Calculated properties

| formula | space group | system | method | volume per atom [Å³ per atom] | experiment |
|---|---|---|---|---|---|
| hexagonal diamond Si | P63/mmc | - | Tersoff (force field) | 20 | Si (Fd-3m): volume 20.02 Å³/atom (diffraction) |
| tetragonal KMg₄PAs₂ | P4/mmm | 4 GPa | HSE06 | 22 | - |
| trigonal AlBN₂ | P3m1 | - | r²SCAN | 8 | - |
| trigonal Cu₂AsCl | P3m1 | - | PBEsol | 17 | - |
| monoclinic TiWAl₆ | C2/m | uniaxial strain ε = +1% along [100] | PBEsol | 15 | - |
| monoclinic HfSnPt₂Te₈ | C2/m | - | rev-vdW-DF2 | 28 | - |
| orthorhombic RuCo₄Ag₃ | Pmmm | - | PBEsol | 13 | - |
| Y4Co3Zn | Pmm2 | -1% biaxial strain in the (010) plane | MACE-MPA-0 (machine-learned potential) | 21 | - |
| V4TiSSe9 | P3m1 | - | rVV10 | 21 | - |
| beta-B2O3 | Cmc21 | - | PBEsol | 8 | B2O3 (P3121): volume 9.05 Å³/atom (diffraction) |
| Ti2SnS4Te2 | Cm | - | rVV10 | 25 | - |
| Kr | Im-3m | - | LDA | 39 | - |
| ZrIr6Al | P4/mmm | - | PBEsol | 15 | - |
| Ti2Pd3Au4 | C2/m | - | PBEsol | 16 | - |
| triclinic C₂₄H₁₈N₆ | P1̄ | 1 GPa | r2SCAN+D3(BJ) | 9 | C24H18N6 (P-1) at ambient pressure: volume 10.20 Å³/atom (298 K, diffraction) |
| tetragonal FeSi₅ | I4/mcm | - | HSE06 | 13 | - |
| tetragonal Zr₅Te₄ | I4/m | biaxially strained by +0.8% in the (001) plane | PBEsol | 25 | unstrained Zr5Te4 (I4/m): volume 24.74 Å³/atom (293 K, diffraction) |
| monoclinic Ca₂Fe₂N₃ | C2/m | - | PET-OMat-S (machine-learned potential) | 13 | - |
| tetragonal YLuAg₄O₈ | I4̄ | - | r²SCAN | 12 | - |
| Fe2Co2Pd3 | R3m | - | r²SCAN | 13 | - |
| tetragonal BaAg₂GaSe₄ | I4̄2m | - | r2SCAN+SOC | 26 | - |
| nickeline (NiAs) | P63/mmc | -1.5% biaxial strain in the (10-10) plane | WC | 14 | unstrained NiAs (P63/mmc): volume 14.07 Å³/atom (diffraction) |
| Hg6TeS5 | P31m | - | LDA | 26 | - |
| cubic Cd₆Si₂NF | Fm3̄m | - | PET-MAD-S 1.6 (machine-learned potential) | 19 | - |
| trigonal NbWMoS₆ | P3m1 | - | rVV10 | 19 | - |
| rhombohedral Ga₂YB₂N₅ | R3m | - | TM | 10 | - |
| monoclinic CuSn₂As₃ | Cc | - | SOGGA11 | 26 | - |
| nitronium nitrate (nitric anhydride) | - | 2 GPa | rev-vdW-DF2 | 11 | N2O5 (P63/mmc) at ambient pressure: volume 11.89 Å³/atom (diffraction) |
| RbUO3Cl | P21/m | +1% uniaxial strain along [100] | PET-OMat-S (machine-learned potential) | 22 | unstrained RbUO3Cl (P21/m): volume 20.88 Å³/atom (296 K, diffraction) |
| cubic Ti₆AuIn | Pm3̄ | 1.5 GPa | AM05 | 16 | - |
| MgAl2GeO6 | R3 | - | optPBE-vdW | 9 | - |
| triclinic BaNa₂SiS₃Se | P1 | - | SG4 | 24 | - |